compound	symmetry	case	method	remark	result	experiment
Mg2HgZn2Te5	I-4m2	P = 1.5 GPa	DFT-HSE06	-	theoretical Eg 1.96 eV	-
scandium vanadate	P2/c	P = 6 GPa	HSEsol	-	theoretical smallest direct gap 3.570 eV	ScVO4 (I41/amd) at ambient pressure: optical gap = 3.49 eV (77 K, lowest band of the luminescence excitation spectrum)
TaWSe2Te2	P3m1	+1% equibiaxial strain in (0001), other strain components zero	v2-sregTM	-	density of states within about 0.2 eV of the Fermi energy 0.500 states/eV per atom	-
ordered Mg0.5Zn0.5Se	Pmn21	-	LAK	doubtful	directionally averaged hole effective mass (harmonic mean) 0.712 m0	-